Simulation summary

rock-salt YSe (Fm-3m, #225), (001) biaxial strain, ε = +2.4% by MACE-MPA-0 (machine-learned potential) (remark: without LO-TO splitting) → highest phonon wavenumber at q = 0 (without LO–TO splitting) 176 cm⁻¹
CdCuS2 (P3m1) by PET-OMat-S (machine-learned potential) (remark: without LO-TO splitting) → highest phonon wavenumber at q = 0 (without LO–TO splitting) 305 cm⁻¹
NaTaOH3 (P-1, #2) by PET-OMat-S (machine-learned potential) (remark: without LO-TO splitting) → highest phonon wavenumber at q = 0 (without LO–TO splitting) 1736 cm⁻¹
HfGeO4 (Pmn21, #31) by MACE-MPA-0 (machine-learned potential) (remark: without LO-TO splitting) → highest phonon wavenumber at q = 0 (without LO–TO splitting) 760 cm⁻¹
HfZrSi2O8 (I-4m2), -1.5% biaxial strain in the (001) plane by LDA (remark: without LO-TO splitting) → highest phonon wavenumber at q = 0 (without LO–TO splitting) 1049 cm⁻¹; vs experiment: unstrained HfZrSi2O8 (alloy, I41/amd): highest zone-centre phonon 1014 cm⁻¹ (Raman spectroscopy)
IrPdGe2 (Pmc21, #26) by PET-OMAD-S (machine-learned potential) (remark: without LO-TO splitting) → highest phonon wavenumber at q = 0 (without LO–TO splitting) 252 cm⁻¹
Mo3W5N8 (C2/m, #12) by PET-OMat-S (machine-learned potential) (remark: doubtful: the cells may differ in a second way, such as a distortion that only some of them made, so their differences needn't come from the stated change; without LO-TO splitting) → highest phonon wavenumber at q = 0 (without LO–TO splitting) 618 cm⁻¹
MgZnNF (P3m1, #156) by SevenNet-0 (machine-learned potential) (remark: without LO-TO splitting) → highest phonon wavenumber at q = 0 (without LO–TO splitting) 651 cm⁻¹
YTi2NbO8 (I-4, #82) by MACE-MPA-0 (machine-learned potential) (remark: without LO-TO splitting) → highest phonon wavenumber at q = 0 (without LO–TO splitting) 737 cm⁻¹
CrNbCSi (R3m, #160) by MACE-MPA-0 (machine-learned potential) (remark: without LO-TO splitting) → highest phonon wavenumber at q = 0 (without LO–TO splitting) 442 cm⁻¹
InBi (P4/nmm, #129), uniaxially strained by +2.4% along [001] by PET-OMat-S (machine-learned potential) (remark: without LO-TO splitting) → highest phonon wavenumber at q = 0 (without LO–TO splitting) 127 cm⁻¹
TiSnS4, sheet, on the lattice of ZrSnS4 by PBE (remark: without LO-TO splitting) → highest phonon wavenumber at q = 0 (without LO–TO splitting) 326 cm⁻¹
AgCuSe (Cmcm, #63) by PBEsol (remark: without LO-TO splitting) → highest phonon wavenumber at q = 0 (without LO–TO splitting) 231 cm⁻¹
GeSSe (P63mc, #186) by PBE+D3(BJ) (remark: without LO-TO splitting) → highest phonon wavenumber at q = 0 (without LO–TO splitting) 354 cm⁻¹
In2CS (P3m1, #156) by MACE-MPA-0 (machine-learned potential) (remark: without LO-TO splitting) → highest phonon wavenumber at q = 0 (without LO–TO splitting) 445 cm⁻¹
TiN by r²SCAN (remark: without LO-TO splitting) → highest phonon wavenumber at q = 0 (without LO–TO splitting) 520 cm⁻¹
KZnP (P63/mmc), +1% biaxial strain in the (0001) plane by PBE (remark: without LO-TO splitting) → highest phonon wavenumber at q = 0 (without LO–TO splitting) 294 cm⁻¹
GeSi2 (I-4m2, #119) by PBEsol (remark: without LO-TO splitting) → highest phonon wavenumber at q = 0 (without LO–TO splitting) 478 cm⁻¹
PbGe5 (I-4m2, #119) by PET-MAD-S 1.6 (machine-learned potential) (remark: without LO-TO splitting) → highest phonon wavenumber at q = 0 (without LO–TO splitting) 264 cm⁻¹
In3GaP4 (Cm), on the lattice of In3GaAs4 by PET-OMat-S (machine-learned potential) (remark: without LO-TO splitting) → highest phonon wavenumber at q = 0 (without LO–TO splitting) 286 cm⁻¹
NbTaSi4 (Amm2, #38) by SevenNet-l3i5 (machine-learned potential) (remark: without LO-TO splitting) → highest phonon wavenumber at q = 0 (without LO–TO splitting) 397 cm⁻¹
CdZnTe2 (R3m, #160), under 2 GPa pressure by bond-order (force field) (remark: without LO-TO splitting) → highest phonon wavenumber at q = 0 (without LO–TO splitting) 237 cm⁻¹
Na2FeO4 (Cmcm), -0.8% biaxial strain in the (001) plane by PBE (remark: without LO-TO splitting) → highest phonon wavenumber at q = 0 (without LO–TO splitting) 877 cm⁻¹
Hf2ZrSSe5 (P3m1), +0.8% biaxial strain in the (0001) plane by MACE-MPA-0+D3(BJ) (machine-learned potential) (remark: without LO-TO splitting) → highest phonon wavenumber at q = 0 (without LO–TO splitting) 297 cm⁻¹
BaSrF2I2 (R-3m) by PET-MAD-S 1.6 (machine-learned potential) (remark: without LO-TO splitting) → highest phonon wavenumber at q = 0 (without LO–TO splitting) 219 cm⁻¹
WSSe, sheet, -2% biaxial strain in its plane by PBEsol (remark: without LO-TO splitting) → highest phonon wavenumber at q = 0 (without LO–TO splitting) 427 cm⁻¹
KScO2 (R-3m), +3% uniaxial strain along [1-100], other dimensions held by PBEsol (remark: without LO-TO splitting) → highest phonon wavenumber at q = 0 (without LO–TO splitting) 505 cm⁻¹
zinc-blende AlAs (F-43m), at 1 GPa by LDA (remark: without LO-TO splitting) → highest phonon wavenumber at q = 0 (without LO–TO splitting) 365 cm⁻¹; vs experiment: AlAs (zinc blende, F-43m) at ambient pressure: highest zone-centre phonon 363 cm⁻¹ (Raman)
Al4P3As (I-42m, #121) by PBEsol (remark: without LO-TO splitting) → highest phonon wavenumber at q = 0 (without LO–TO splitting) 428 cm⁻¹
Cu3Mg2CdSb4 (P-42m, #111) by RPBE (remark: without LO-TO splitting) → highest phonon wavenumber at q = 0 (without LO–TO splitting) 226 cm⁻¹
LiAgGa2 (Fm-3m, #225) by vdW-DF2 (remark: without LO-TO splitting) → highest phonon wavenumber at q = 0 (without LO–TO splitting) 164 cm⁻¹
CaAgAs (P63/mmc, #194), same cell size and shape as CaAuAs by PBEsol (remark: without LO-TO splitting) → highest phonon wavenumber at q = 0 (without LO–TO splitting) 224 cm⁻¹